Computed values

A C atom (in a molecule with no bond to the surface; bonded to H, N and C; one of 2 alike) of intact adsorbed pyridine on (101) surface of α-cristobalite SiO$_2$ bearing 2.4 trimethylsiloxy and 2.4 OH groups per square nanometer (adsorbed at a surface density of 0.61 × 10¹⁴ per cm²) was studied in r²SCAN+rVV10 (remark: one of several forms of this termination), where its C-H bond distance equals 1.08 Å, its C-N bond distance equals 1.33 Å, its C–C bond length equals 1.39 Å and its height h above the top non-H atom of the adsorbate-free slab equals -1.3 Å. Within optB88-vdW on rev-vdW-DF2 geometries, an ordered monolayer of the thiol C12H26S (R-SH → RS* + H*, R = dodecyl, H* on a surface anion) on bare rutile SnO2(110) (remark: not checked against measurements; sensitive to the slab's thickness; a small difference, which magnifies errors) is found to have a reaction energy per additional molecule as coverage goes from 2.33 to 3.11 nm⁻² (negative if favourable) of -2.7 eV. orthorhombic Pt$_2$Mo in Immm was studied in r2SCAN meta-GGA (remark: the lattice has imaginary phonons at 295 K in one or more functionals), where its lattice parameter along the a axis equals 2.760 Å, its b-axis lattice constant equals 3.9544 Å and its unit cell dimension c equals 8.3083 Å. Measurements on it find a = 2.765, b = 3.938, c = 8.296 Å (diffraction, on the paper's own axes). Within transition-state theory on r²SCAN+rVV10, the reaction Ru(cymene)(chd) → Ru(cymene)* + chd (Ru(cymene)(chd) = (1,3-cyclohexadiene)(p-cymene)ruthenium) on amorphous HfO$_2$ surface bearing 6.7 OH groups per nm² (1.19 nm² periodic slab, gas held at 10 Pa) (remark: this method missed its lab check on sticking probabilities; a lower path may exist; crowded by its periodic images; one patch of a glass that a learned potential made; with estimated vibrations) is found to have a log₁₀ of the Arrhenius prefactor for the surface reaction starting from the adsorbed state, in s⁻¹, at 250 °C of 11.9 and a log10 of the surface reaction rate constant relative to the adsorbed state, k in s⁻¹, T = 250 °C of -19.4.